DFT results

* L12 Ni3Mn (space group Pm-3m): PBEsol D_calc 8.906 g cm⁻³, average nearest-neighbor distance 2.479 Å, cell length a 3.505 Å, ⟨d⟩ from the Ni site to its 12 NNs 2.479 Å; vs measured: a = 3.59 Å (L1_2)
* PtCuAl2 (space group P2/m), +1.5% biaxial strain in the (001) plane: MACE-MPA-0 (machine-learned potential) strain-induced change in total energy 4.834 meV/atom, mean biaxial stress (tension positive) 3.487 GPa
* WMoSe4, sheet, -0.8% biaxial strain in its plane: r²SCAN electron affinity χ 3.8 eV
* CsInSeTe (space group Pmm2): PBE0 calculated minimum direct band gap 1.671 eV
* HfTi2SiO8 (space group No. 12), -1% biaxial strain parallel to (001): MACE-MPA-0 (machine-learned potential) strain-induced change in total energy 2.243 meV/atom, mean biaxial stress (tension positive) -3.453 GPa
* In2AgCu (space group No. 187): PBE E_form 0.1 eV/atom
* GaAlP2 (space group R3m): PBEsol cell length a 3.857 Å, c-axis lattice parameter 18.90 Å, D_calc 3.246 g cm⁻³, average nearest-neighbor distance 2.361 Å, shortest Ga–neighbor distance in the first coordination shell 2.360 Å, maximum distance from Ga to its first-shell neighbors 2.362 Å
* In3ScN4 (space group No. 215): SevenNet-l3i5 (machine-learned potential) E_form -0.4 eV/atom
* Ag2PbAsI (space group No. 156): AM05 reciprocal of the direction-averaged inverse hole effective mass 0.249 m_0
* CaMg2Bi2 (space group No. 164), +1% biaxial strain parallel to (0001): PBEsol cell length a 4.781 Å, c-axis lattice parameter 7.546 Å, D_calc 5.633 g cm⁻³, average nearest-neighbor distance 3.006 Å, shortest Mg–neighbor distance in the first coordination shell 2.936 Å, maximum distance from Mg to its first-shell neighbors 2.969 Å; vs measured: unstrained CaMg2Bi2 (Al2CaSi2 type, P-3m1): density 5.8 g/cm³ (direct density measurement); unstrained CaMg2Bi2 (P-3m1): a = 4.724, c = 7.651 Å (173 K, diffraction)
* Pb2ZrHfO6 (space group No. 123): PBEsol average volume per atom 14 Å³ per atom
* CdZnGeO4 (space group Imma): PBE calculated minimum direct band gap 0.936 eV
* SnGeSiN4 (space group No. 6), -1% biaxial strain parallel to (001): HSE06@PBE calculated VBM–CBM gap 2.9 eV
* BaMnSb2 (space group No. 139), uniaxial [110] strain of +1.5%: MACE-MPA-0 (machine-learned potential) average volume per atom 31 Å³ per atom; vs measured: unstrained BaMnSb2 (I4/mmm): volume 31.22 Å³/atom (diffraction)
* InGaAl2O6 (space group No. 146): PBE (remark: doubtful: it includes the strain energy of another functional's geometry) E_form -2.3 eV/atom
* YBiV2O8 (space group No. 82): PBEsol E_form -2.6 eV/atom
* TiCrC2 (space group No. 166), +0.8% biaxial strain parallel to (11-20): SevenNet-l3i5 (machine-learned potential) average volume per atom 9 Å³ per atom
* Ta3V3C2N (space group No. 143): r²SCAN average volume per atom 12 Å³ per atom
* Y4PSe3 (space group No. 221), constrained to the Y4PS3 lattice: PET-MAD-S 1.6 (machine-learned potential) bulk modulus K 107 GPa
* Sc2TiNbAg4 (space group Pmm2): PBEsol D_calc 7.748 g cm⁻³, average nearest-neighbor distance 2.853 Å, cell length a 2.961 Å, b-axis length 4.734 Å, c-axis lattice parameter 10.12 Å, ⟨d⟩ from the Ti site to its 12 NNs 2.929 Å
* Cs2AgSbF6 (space group No. 225): PBE0@PBE calculated VBM–CBM gap 4.5 eV
* R8 Si (space group R-3): r²SCAN average volume per atom 18 Å³ per atom; vs measured: Si (Fd-3m): volume 20.02 Å³/atom (298 K, diffraction)
* LiHgB2C2 (space group No. 164): r²SCAN+D3(BJ)-ATM calculated VBM–CBM gap 0.0 eV
* lithium digermanate (space group No. 37): PBEsol E_form -1.9 eV/atom